{"formula": "α-Sr2CrO4", "sg": "I4/mmm", "xc": "AM05", "calculated electronic band gap [eV]": 0.0, "expt.": "Sr2CrO4 (I4/mmm): band gap = 0.3 eV (film, in-plane optical conductivity)"}
{"formula": "Mg3Pd4Al2", "sg": "P-3m1", "case": "(0001) surface, film thickness 8.4 Å", "xc": "EAM (force field)", "specific surface energy [J/m²]": 0.7}
{"formula": "ordered Hf0.5Ti0.5Ni", "case": "(11-20)-oriented film, approximately 8 Å thick, indexed in the ordered unit cell, with Pt on the outermost Ni sites", "xc": "r²SCAN", "density of states within about 0.2 eV of the Fermi energy [states/eV per atom]": 0.814}
{"formula": "NbSe2", "sg": "P63/mmc", "case": "Sn substituting for Nb (SnNb) (site 2 of 2), sublattice concentration 1/12", "xc": "rev-vdW-DF2", "substitution energy E_sub [eV]": 3.4}
{"formula": "hexagonal ZnTe", "sg": "P63mc", "xc": "r²SCAN", "a-axis length [Å]": 4.312, "c [Å]": 7.100, "expt.": "a = 4.31, c = 7.09 Å (wurtzite, 298 K)"}
{"formula": "MoPd6Al", "sg": "P4/mmm", "case": "Ta substituting for Mo (TaMo), sublattice concentration 1/4", "xc": "r²SCAN", "substitution energy E_sub [eV]": -2.1}
{"formula": "Sr2Ag2In", "sg": "P4/mbm", "xc": "PET-MAD-S 1.6 (machine-learned potential)", "E_form [eV per atom]": -0.4}
{"formula": "AuZn2Ga", "sg": "P4/mmm", "case": "(110) surface, film thickness 4.9 Å", "xc": "HSE12", "density of states within about 0.2 eV of the Fermi energy [states/eV per atom]": 0.236}
{"formula": "Sr3Sn4Sb", "sg": "I4/mcm", "case": "neutral Sb-on-Sn antisite, 32-atom cell, from the pure elements", "xc": "SCAN+rVV10", "remark": "doubtful: it includes the strain energy of another functional's geometry", "formation energy E_f [eV]": -0.2}
{"formula": "Au3Ag2In2", "sg": "C2/m", "case": "(110) surface, 7.6 Å film", "xc": "r²SCAN", "E_vac − EF [eV]": 4.3}
{"formula": "Mn2CoAl", "sg": "F-43m", "case": "Cd substituting for Mn (CdMn) (next to 4 Co and 4 Mn), sublattice concentration 1/16", "xc": "LDA", "remark": "doubtful", "total magnetization of the cell [μB]": 27.07, "largest single-site spin moment (m_max) [μB]": 2.684}
{"formula": "BaMg2Au", "sg": "R3m", "case": "(11-20) surface, film thickness 4.8 Å", "xc": "AM05", "density of states within about 0.2 eV of the Fermi energy [states/eV per atom]": 0.580}
{"formula": "In2Ga4Te3SSe2", "sg": "Cm", "xc": "optB88-vdW", "orientationally averaged effective hole mass (harmonic average) [m0]": 0.804}
{"formula": "ScAlTaNbO8", "sg": "Cm", "xc": "SCAN", "calculated electronic band gap [eV]": 3.9}
{"formula": "Co7B3", "sg": "P63mc", "case": "Mn substituting for Co (MnCo) (site 1 of 3), sublattice concentration 1/28", "xc": "PBEsol", "density of states within about 0.4 eV of the Fermi energy [states/eV per atom]": 1.000, "DOS spin polarization near EF [%]": -49.46, "total magnetization of the cell [μB]": 28.22, "largest single-site spin moment (m_max) [μB]": 1.722}
{"formula": "Ca2AlO4", "sg": "I4/mmm", "case": "neutral interstitial Ca (Ca_i), supercell of 35 atoms", "xc": "optB86b-vdW", "density of states within about 0.4 eV of the Fermi energy [states/eV per atom]": 0.631}